First-principles data

We ran LC-ωPBE on C8H28F10N4O2Ti2 (P2_1/c) (at 2.5 GPa) (remark: not the ground state) and found that its computed bandgap energy is 8.9 eV. When Sn2Cd2Se3Te (P4mm) is calculated with GGA-PBEsol, the electronic DOS in a window of about ±0.2 eV centered on the Fermi energy is 0.152 states/eV per atom. Experiment gives Zn2PN3 (Cmc21) a = 9.378, b = 5.477, c = 4.924 Å (powder X-ray diffraction, on the paper's own axes). When wurtzite-derived Zn2PN3 (biaxially strained by -1% in the (001) plane) is calculated with HSE, the length of lattice vector a is 9.268 angstrom, the b-axis length is 5.409 angstrom, the c is 4.950 angstrom, the density is 5.454 g/cm3, the mean NN distance is 1.746 angstrom and the minimum first-shell distance around N is 1.601 angstrom. When FeHf3 (Cmcm) is calculated with LAK (remark: doubtful: it includes the strain energy of another functional's geometry), the E_f is 0.2 eV atom⁻¹. When eta-AuSn4 (Ccce) (+4.5% shear strain between [100] and [010]) is calculated with r²SCAN, the electronic DOS in a window of about ±0.2 eV centered on the Fermi energy is 0.393 states/eV per atom and the τ is 0.452 GPa. When ZrSi (Cmmm) (on the lattice of TiSi) is calculated with r²SCAN, the bulk modulus is 262 GPa. We ran r²SCAN+rVV10 on Ni2PbBr6 (P-31m) and found that its density is 5.342 g/cm3, its mean NN distance is 2.628 angstrom, its length of lattice vector a is 6.724 angstrom, its c is 6.384 angstrom and its mean Pb-site bond distance (CN = 6) is 2.970 angstrom. We ran GGA-PBEsol on Ni6PtPd (Cm) and found that its density is 11.69 g/cm3, its mean NN distance is 2.535 angstrom, its length of lattice vector a is 10.17 angstrom, its b-axis length is 7.189 angstrom, its c is 8.035 angstrom and its conventional-cell β is 108.5 deg.